DFT results

crystal  space group  experiment  method  remark  result
Mn₂GeWO₆  P1  -  r2SCAN+U  -  calculated least direct gap 2.08 eV
scandium(III) selenite  R3m  -  hybrid DFT (HSE06)  -  calculated least direct gap 4.36 eV
ErZrSbO₅  Pca2₁  -  r2SCAN+rVV10  4f levels left out  calculated least direct gap 4.35 eV
MgThN2  P3m1  -  hybrid DFT (HSE06)  -  calculated least direct gap 3.30 eV
Mn3P2  P42/mcm  -  r2SCAN+rVV10  -  calculated least direct gap 0.64 eV
Na₂ZrS₃  C2/m  -  hybrid DFT (HSE06)  -  calculated least direct gap 2.89 eV; density 3.07 g/cm³
FrK2As  P63cm  -  hybrid DFT (HSE06)  -  calculated least direct gap 0.40 eV
InReS₃  P-1  -  r2SCAN+rVV10  -  calculated least direct gap 1.33 eV
SrBiNbO₅  P2₁/c  -  DFT (r2SCAN)  -  calculated least direct gap 3.25 eV
YCoMnF₇  P2₁/c  -  r2SCAN+U  -  calculated least direct gap 3.49 eV
Cu₂ZnO₄  Fd-3m  -  r2SCAN+U  -  calculated least direct gap 1.06 eV
c-diindium trioxide  -  optical gap 3.71 eV (bixbyite), density 7.18 g/cm³ (cubic, 298 K)  hybrid DFT (HSE06)  -  calculated least direct gap 2.63 eV; density 7.07 g/cm³; energy above competing phases -533 meV/atom
silver antimony disulfide  R-3m  AgSbS2 (miargyrite, monoclinic, Cc): band gap 1.72 eV (powder, diffuse reflectance spectroscopy)  hybrid DFT (HSE06)  -  calculated least direct gap 1.41 eV
YMnScS₄  Imma  -  DFT (r2SCAN)  -  calculated least direct gap 1.69 eV
RuIrTaSe₆  Pnma  -  r2SCAN+rVV10  -  calculated least direct gap 0.37 eV
Fe₆TeO₁₂  R-3  -  hybrid DFT (HSE06)  -  calculated least direct gap 3.37 eV